Computed values

According to PW91, an isolated sheet of GeSSe (remark: without LO-TO splitting) has a highest optical phonon frequency at Γ of 355 cm-1. Experimentally, Si0.5Ge0.5 (diamond-type random alloy, Fd-3m) has a highest zone-centre phonon of 490 cm⁻¹ (film, 300 K, Raman scattering). According to GFN1-xTB (tight binding), SiGe in R-3m, #166 (remark: without LO-TO splitting) has a highest optical phonon frequency at Γ of 390 cm-1.